First-principles data

CoAu₃AgCd₃ [P4mm, tetragonal]; PET-OMat-S (machine-learned potential); volume 18.1 A^3/atom
Al₃InN₄ [Pm3̄m, cubic], at a pressure of 6 GPa; PET-OMAD-S (machine-learned potential); volume 9.4 A^3/atom
Ti₂CN [Cm, monoclinic]; GFN1-xTB (tight binding); volume 9.5 A^3/atom
Ga4PAs2Sb [Amm2]; PET-MAD-S 1.6 (machine-learned potential); volume 23.6 A^3/atom
Ni3GeSi2 [Pm], -2% uniaxial strain along [001]; GGA-PBEsol; volume 11.8 A^3/atom
cubic perovskite silver tantalate; MACE-MPA-0+D3(BJ) (machine-learned potential); volume 12.7 A^3/atom; vs measured: AgTaO3 (R3c): volume = 12.10 Å³/atom (diffraction)
Pb₄Sn₂Bi₂O₁₃ [Imm2, orthorhombic]; GGA-PBE; volume 15.6 A^3/atom
Hg₂SSe [P3m1, trigonal]; optB88-vdW; volume 28.7 A^3/atom
Ba2InSbSe5 [Cmc21]; GGA-PBEsol; volume 29.2 A^3/atom; vs measured: volume = 29.56 Å³/atom (153 K, diffraction)
brucite-type H₂NiO₂, +1.5% (0001) biaxial strain; rev-vdW-DF2; volume 7.7 A^3/atom; vs measured: unstrained H2NiO2 (P-3m1): volume = 7.80 Å³/atom (293 K, diffraction)
VNbC₂ [Fd3̄m, cubic]; PET-OMat-S (machine-learned potential); volume 10.2 A^3/atom
SnGe₂SiO₈ [Imm2, orthorhombic]; rigid-ion Morse (force field); volume 9.7 A^3/atom
NiAs-type RhBi; PET-MAD-S 1.6 (machine-learned potential); volume 21.2 A^3/atom; vs measured: volume = 20.55 Å³/atom (diffraction)
molybdenum phosphide [P6̄m2, hexagonal]; r²SCAN; volume 14.5 A^3/atom; vs measured: volume = 14.35 Å³/atom (diffraction)
GaAlN₂ [P3m1, trigonal], +2% (0001) biaxial strain; PET-MAD-S 1.6 (machine-learned potential); volume 11.2 A^3/atom
4H-SnSe2 [P63mc]; PBE+D3(BJ); volume 25.5 A^3/atom; vs measured: SnSe2 (P-3m1): volume = 25.64 Å³/atom (diffraction)
Sn₂PbSi [P3m1, trigonal]; GGA-PBE; volume 33.4 A^3/atom
ZrHfSe₄ [P4̄m2, tetragonal]; GGA-PBEsol; volume 23.1 A^3/atom
Si₄GeSn₃ [P2, monoclinic], -2% (001) biaxial strain; MACE-MPA-0 (machine-learned potential); volume 25.5 A^3/atom
MgMnTe2 [P-4m2]; GGA-PBEsol (remark: not the ground state); volume 31.8 A^3/atom
CaCuSe₂ [P4/mmm, tetragonal]; WC; volume 22.1 A^3/atom
SnSSe [Imma, orthorhombic]; GGA-PBE; volume 26.3 A^3/atom
Rb₃ScI₆ [Fm3̄m, cubic]; GGA-PBE; volume 51.5 A^3/atom
W₄S₅Se₃ [P3m1, trigonal], -2% (0001) biaxial strain; PBE+D3(BJ); volume 17.7 A^3/atom
Hg3Bi2 [Pn-3m]; GGA-PBE; volume 36.0 A^3/atom
TaNbP2 [Imm2], +1% biaxial strain in the (001) plane; PET-OMAD-S (machine-learned potential); volume 15.7 A^3/atom
A15 V₃Ir [Pm3̄n, cubic]; GGA-PBE; volume 13.7 A^3/atom; vs measured: volume = 13.70 Å³/atom (diffraction)
copper(II) fluoride [P4₂/mnm, tetragonal], +1.2% (001) biaxial strain; GGA-PBEsol; volume 11.3 A^3/atom; vs measured: unstrained CuF2 (P21/c): volume = 11.45 Å³/atom (diffraction)
Pt₂CoNiSi₄ [Pm, monoclinic]; MACE-MPA-0 (machine-learned potential); volume 13.6 A^3/atom
CdHgZnSe3 [Imm2], -2.25% uniaxial strain along [100]; MACE-MPA-0 (machine-learned potential); volume 27.9 A^3/atom
VMoGeSi₃ [Amm2, orthorhombic], at a pressure of 1.5 GPa; r²SCAN; volume 13.3 A^3/atom
WSi [P6̄m2, hexagonal]; RPBE; volume 15.2 A^3/atom